| Formula | Symmetry | System | Functional | Remark | Result | measured |
|---|---|---|---|---|---|---|
| TiMo2NbS8 | Imm2 | neutral S vacancy (site 3 of 4), 24-atom cell, from the pure elements | rVV10 | - | energy of formation 3.30 eV | - |
| M-NbYO₄ | - | Si atom occupying a Nb lattice site (Si_Nb), sublattice concentration 1/4 | DD-r2SCANH | - | calculated largest E_g near the Fermi energy 4.857 eV; calculated energy gap between occupied and unoccupied states 0.184 eV; M_tot per cell 1 μ_B; highest spin moment of any atom 0.233 μ_B | undoped NbYO4 (monoclinic fergusonite, C2/c): band gap 4.55 eV (powder, UV-vis diffuse reflectance) |
| LuCd | - | (110) film, about 13 Å thick | MS1 | - | vacuum work function 3.84 eV | - |
| SnHf₂GeO₈ | Cmm2 | Cl atom occupying an O lattice site (Cl_O) (site 4 of 4), sublattice concentration 1/32 | DFT-r2SCAN | - | lattice parameter a 6.789 Å; b-axis lattice constant 6.653 Å; unit-cell edge length c 6.340 Å; average distance from the impurity site to the 3 nearest atoms 2.428 Å; atomic volume change ΔΩ/Ω_0 2.746 % | - |
| Ba3CaZn2N2Sb2 | Pm | - | MACE-MPA-0 (machine-learned potential) | - | polycrystalline shear wave velocity 1.690 km/s; θ_D^el 187.4 K | - |
| Sn₂GaAu₂ (110) | Cmc2₁ | d_slab = 8.1 Å | DFT-r2SCAN | - | vacuum work function 4.29 eV | - |
| AlAu₂V₈SiB₄ | Imm2 | - | MACE-MPA-0 (machine-learned potential) | - | bulk elastic modulus 126 GPa | - |
| Al₃CuPt₂ | P4̄m2 | Pb atom occupying a Pt lattice site (Pb_Pt), sublattice concentration 1/8 | DFT-PBEsol | - | N(E) within ~0.4 eV of E_F 0.413 states/eV per atom | - |
| Cs2AgBiCl6 | I4/m | - | PET-OMAD-S (machine-learned potential) | - | ΔE_f -1.39 eV per atom | - |
| Mo₂TiWTe₈ | P6̄m2 | P atom occupying a Te lattice site (P_Te) (site 1 of 4), sublattice concentration 1/24 | r2SCAN+rVV10 | - | N(E) within ~0.4 eV of E_F 0.278 states/eV per atom | - |
| InCdLiSe₃ (010) | Cm | d_slab = 10.5 Å | vdW-DF-C09 | - | ionisation energy 5.89 eV | - |
| CrBa₅N₅ | C2/m | As atom occupying a N lattice site (As_N) (site 1 of 3), sublattice concentration 1/20 | r2SCAN+rVV10+SOC | - | substitutional energy -0.20 eV | - |
| AlGa₂PtLa (100) | Imm2 | d_slab = 8.5 Å | BEEF-vdW | doubtful: it includes the strain energy of another functional's geometry | surface energy per unit area 1.17 J/m2 | - |
| HfAs | R3m | neutral C in an interstitial position (Cᵢ), supercell size: 28 atoms | DFT-r2SCAN | - | largest atomic shift in the host crystal 0.219 Å | - |
| BeNaP | P6̄m2 | - | DFT-r2SCAN | - | lattice parameter a 3.664 Å; unit-cell edge length c 4.457 Å | - |
| Ti₅O | C2/c | neutral O self-interstitial (Oᵢ), Ti-rich case, periodic cell with 36 atoms | DFT-r2SCAN | - | energy of formation 0.33 eV | - |
| Al₂Mo₃Nb₃C₄ | P3m1 | neutral Mo-site vacancy (V_Mo) (site 1 of 3), 48-atom cell, μ_i = μ_i(pure element) | r2SCAN-L | doubtful: it includes the strain energy of another functional's geometry | energy of formation 0.80 eV | - |
| vacancy-ordered double perovskite TiK₂Cl₆ | Fm3̄m | Ba atom occupying a K lattice site (Ba_K), sublattice concentration 1/8 | MVS | - | M_tot per cell 0.988 μ_B; highest spin moment of any atom 0.256 μ_B | - |
| TaWO4 | - | (100) film, about 8 Å thick ({001} on the underlying tetragonal axes), with Mo for the outermost Ta | PBEsol+DMFT | - | largest persistent d-electron local moment in the paramagnet 0.548 μ_B; instantaneous d-shell moment (maximum over sites) 1.686 μ_B | - |
| Y6Au5Sn | Cmmm | (010) surface, 7.6 Å film | vdW-DF2 | - | vacuum work function 3.73 eV | - |
| Ni3In | P63/mmc | (0001) surface, 8.3 Å film | DFT-PBEsol | - | N(E) within ~0.2 eV of E_F 1.194 states/eV per atom; DOS spin polarization near E_F -60.64 %; highest spin moment of any atom 0.329 μ_B | - |
| CuSrTeO₆ | P312 | neutral H in an interstitial position (Hᵢ), 27-atom cell, μ_i = μ_i(pure element) | SevenNet-l3i5 (machine-learned potential) | - | energy of formation -1.52 eV | - |
| BiNbTi₆ | Amm2 | Sb atom occupying a Bi lattice site (Sb_Bi), sublattice concentration 1/4 | PET-OMat-S (machine-learned potential) | - | substitutional energy -0.93 eV | - |
| MgHgZn2Se4 | Cm | Ga substituting for Hg, 1 in 4 | DFT-PBEsol | - | substitutional energy 0.05 eV | - |
| Sn₄Cu₂Au | - | (0001) thin film, about 9 Å thick, orientation given in the ordered crystal's axes, with lead in place of the outermost tin | HSEsol | - | calculated E_g 0.00 eV | - |
| Mo4Cr3 | P6/mmm | - | DFT-r2SCAN | - | lattice parameter a 4.802 Å; unit-cell edge length c 4.901 Å | - |
| CaPdO3 | P6322 | - | optB88-vdW | doubtful | harmonic mean of the directional hole effective masses 2.994 m_0 | - |
| rock-salt ScP | - | neutral Sc-site vacancy (V_Sc), supercell size: 32 atoms | DFT (LDA) | - | N(E) within ~0.4 eV of E_F 0.248 states/eV per atom | - |
| Mg₂Sr₅Ba₅ | C2/m | Na atom occupying a Sr lattice site (Na_Sr) (13-fold site), sublattice concentration 1/15 | r2SCAN+rVV10+SOC | doubtful: it includes the strain energy of another functional's geometry | substitutional energy 0.25 eV | - |
| Ga₂B₅P₆Sb | R3m | neutral antisite Sb on the Ga sublattice (Sb_Ga) (3-fold site), 42-atom cell, μ_i = μ_i(pure element) | DFT-r2SCAN | - | energy of formation 3.38 eV | - |
| RuSbAs (010) | P2₁/c | d_slab = 12.8 Å | DFT-HSE06 | - | calculated E_g 0.61 eV | - |
| Hf8Sn | I4/mmm | (100) surface, 9.5 Å film | DFT-PBEsol | doubtful | N(E) within ~0.2 eV of E_F 1.171 states/eV per atom | - |